crystal & space group & system & method & remark & calculated direct band gap [eV] & experiment \\
\hline
monoclinic ordered In$_{0.5}$Al$_{1.5}$O$_3$ & Cm, #8 & constrained to the GaAl$_3$O$_6$ lattice & HSE06@PBE & - & 4.617 & - \\
orthorhombic Bi$_4$O$_4$TeSe & Cmmm, #65 & [010] axis strained uniaxially by +2% & HSE06@PBE & - & 1.470 & - \\
orthorhombic Ga$_2$BP$_3$ & Imm2, #44 & at 5 GPa & PBEsol & - & 0.952 & - \\
monoclinic SiGeN$_2$O & P2$_1$, #4 & biaxial ε$_∥$ = +2%, (100) plane & GW (G0W0@PBE) & - & 5.667 & - \\
GeInSb3Te7 & P3m1 & on the lattice of GeBiSb3Te7 & HSEsol & doubtful: the step to a band edge, which was taken from another method's bands, may not hold here & 0.506 & - \\
tetragonal ordered Cs$_{0.5}$Rb$_{0.5}$SrI$_3$ & P4/mmm, #123 & at 4 GPa & PBE+D3(BJ) & - & 3.905 & - \\
orthorhombic ordered W$_{0.25}$Mo$_{0.75}$Te$_2$ & Pmm2, #25 & [100] axis strained uniaxially by +1% & rev-vdW-DF2 & - & 0.831 & - \\
rhombohedral ordered ScIn$_{0.5}$Ga$_{0.5}$O$_3$ & R3, #146 & biaxial ε$_∥$ = +1%, (11$\bar{2}$0) plane & HSE06+D3(BJ)-ATM & - & 5.490 & - \\
antimony(III) telluride & - & 2D form & LDA & - & 0.835 & - \\
wurtzite GaAs & P63mc & - & PBE & - & 0.165 & GaAs (sphalerite, F-43m): band gap 1.42 eV (298 K) \\
orthorhombic ordered Sn$_{0.5}$Si$_{0.5}$O$_2$ & C222$_1$, #20 & [100] axis strained uniaxially by +2.4% & PBE & - & 2.919 & - \\
monoclinic Sn$_2$As$_2$O$_7$ & P2$_1$/c, #14 & constrained to the Sn$_2$P$_2$O$_7$ lattice & HSE06@PBE & - & 3.024 & - \\
orthorhombic SbTaO$_4$ & Cmmm, #65 & - & PBE & - & 1.027 & SbTaO4 (Pna21): band gap 3.7 eV (powder, diffuse reflectance) \\
WMoS4 & - & sheet & r2SCAN & - & 1.820 & - \\
cubic sodium tantalate & Pm$\bar{3}$m, #221 & - & GW (G0W0@PBE) & - & 4.240 & NaTaO3 (Pnma): optical gap 4.0 eV (at room temperature, from the onset of optical absorption) \\
tetragonal lanthanum copper oxytelluride & P4/nmm, #129 & - & GW (G0W0@PBE) & - & 2.425 & band gap 2.31 eV (P4/nmm, 298 K, bulk) \\